Compound & Space group & System & Theory & Remark & Result & expt. \\
\hline
Ca-Pt-Ga-Sn compound Ca2Pt2GaSn3 & Cm, #8 & under 1.5 GPa pressure & v2-sregTM & - & calculated band gap 0.00 eV & - \\
Ta-W-Ni-Al compound TaWNiAl & F-43m, #216 & - & DFT-PBEsol & - & volume 14.7 Å³/atom & - \\
W3NbSe7Te & P3m1, #156 & [1-100] axis strained uniaxially by -1.5% & r2SCAN+D3(BJ) & - & volume 21.3 Å³/atom & - \\
SbSeBr & P3m1, #156 & P3m1 ordering, 38% unlike pairs & DFT (LDA) & doubtful: it includes the strain energy of another functional's geometry & energy relative to the P63mc order 3.567 meV/atom & - \\
Co-Pt-Ni compound Co2Pt5Ni5 & C2/m, #12 & - & DFT-PBEsol & - & volume 12.5 Å³/atom & - \\
Hf-Zn compound Hf5Zn3 & P4/mmm, #123 & -1% (001) biaxial strain & OFR2 & - & density of states within about 0.2 eV of the Fermi level 0.613 states/eV per atom & - \\
Sc4TiAsTe2 & P2/m & - & DFT-r2SCAN & not the ground state & density of states within about 0.2 eV of the Fermi level 0.553 states/eV per atom; spin polarisation near the Fermi level -10.41 %; shear modulus (Hill average) 23.80 GPa; Young's modulus (Hill average) 62.92 GPa; largest spin moment on one atom 1.854 μB; Poisson's ratio (Hill average) 0.322 & - \\
BaCuTe2 (barium copper telluride) & P4/nmm, #129 & +1% (001) biaxial strain & PET-MAD-S 1.6 (machine-learned potential) & - & energy relative to the unstrained cell 1.464 meV/atom; mean in-plane stress, positive in tension 0.742 GPa & - \\
C4H8N2O2Se & P-1, #2 & [010] axis strained uniaxially by -1.5% & r2SCAN+rVV10 & - & volume 9.4 Å³/atom & - \\
Fe-Pt-Pd-Ni compound Fe4PtPdNi2 & Cmmm, #65 & under 10 GPa pressure & DFT-r2SCAN & - & longitudinal speed of sound in a polycrystal 5.661 km/s; transverse speed of sound in a polycrystal 2.818 km/s; elastic Debye temperature 411.5 K & - \\
ordered Mg0.5Cd0.5S & P3m1, #156 & - & MACE-MPA-0+D3(BJ) (machine-learned potential) & - & volume 23.8 Å³/atom & - \\
In5As3S3 & Pmm2 & - & DFT-PBEsol & - & calculated smallest direct gap 0.201 eV & - \\
Sc-Ir-Ag-Zn compound Sc4IrAg2Zn & R-3m, #166 & under 4 GPa pressure & DFT-PBEsol & - & volume 17.6 Å³/atom & - \\
CaInAlSe4 (calcium indium aluminum selenide) & I-4, #82 & -2% (100) biaxial strain & DFT (LDA) & - & mean electron mass 0.27 m_e & - \\
alpha-CF4 & C2/c & - & HSE06+D3 & - & mean electron mass 0.67 m_e & - \\
InAlW2O8 & P-3m1 & - & DFT-PBEsol & - & lowest optical phonon at the zone centre (negative if imaginary) 31.78 cm⁻¹; mean electronic relative permittivity 3.494; onset of strong absorption (10 per μm) 3.883 eV; reflectance at 589 nm 13.62 %; refractive index at 589 nm 2.170; extinction coefficient at 589 nm 0.000 & - \\
NaUN4 (sodium uranium nitride) & R-3m, #166 & - & DFT-HSE06 & - & energy of formation 0.76 eV/atom & - \\
PbBF5 & Pmn21 & - & rSCAN & - & hole mass (harmonic mean over directions) 2.427 m_e & - \\
Al-Cu compound AlCu5 & P2/m, #10 & - & DFT-PBEsol & - & elastic Debye temperature 363.8 K & - \\
Mg-Rh-Ga compound Mg3Rh4Ga & P4/mmm, #123 & - & DFT-r2SCAN & - & energy of formation -0.59 eV/atom & - \\
CaPbSn2O6 (calcium lead tin oxide) & Pmm2, #25 & under 3 GPa pressure & PET-MAD-S 1.6 (machine-learned potential) & - & volume 13.2 Å³/atom & - \\
Cr2Cu2Sr2TeS5 & Pm, #6 & - & DFT-r2SCAN & - & shear modulus (Hill average) 33.75 GPa; Young's modulus (Hill average) 85.54 GPa; largest spin moment on one atom 3.022 μB; Poisson's ratio (Hill average) 0.267; longitudinal speed of sound in a polycrystal 4.789 km/s; transverse speed of sound in a polycrystal 2.698 km/s & - \\
Ba4Bi2S & I4/mmm & at 4.5 GPa & r2SCAN+D4 & - & volume 39.6 Å³/atom & - \\
Ti4SnS10 (titanium tin sulfide) & C2/m, #12 & +1.2% (001) biaxial strain & r2SCAN+D3(BJ) & - & calculated band gap 0.48 eV & - \\
Pb2FeWO6 (lead iron tungsten oxide) & Fm-3m, #225 & - & CHGNet 0.3.0 (machine-learned potential) & - & volume 13.5 Å³/atom & - \\
YScO3 (yttrium scandium oxide) & Pmn2_1, #31 & - & TPSS & - & calculated smallest direct gap 2.380 eV & - \\
Mg-Pt compound MgPt2 & Fd-3m, #227 & cell parameters taken from MgNi2 & DFT-PBEsol & - & bulk modulus 613 GPa & - \\
Ga4Al3N4As3 & Imm2 & - & PET-OMat-S (machine-learned potential) & - & bulk modulus 109 GPa & - \\
La2Mo4O15 & P21/c & -0.5% biaxial strain in the (001) plane & DFT-r2SCAN & - & calculated band gap 3.64 eV & - \\
Ti-Ru-Fe compound Ti5RuFe4 & P4/mmm, #123 & - & SevenNet-0 (machine-learned potential) & - & energy of formation -0.52 eV/atom & - \\
Mg-Pt-Al compound MgPt5Al4 & P4/mmm, #123 & - & DFT-HSE06 & - & energy of formation -1.11 eV/atom & - \\
cubic double perovskite NbYBa2O6 & - & [111] axis strained uniaxially by +1% & DFT-PBEsol & - & calculated smallest direct gap 2.999 eV & unstrained NbYBa2O6 (Fm-3m): band gap 3.8 eV (powder, diffuse reflectance) \\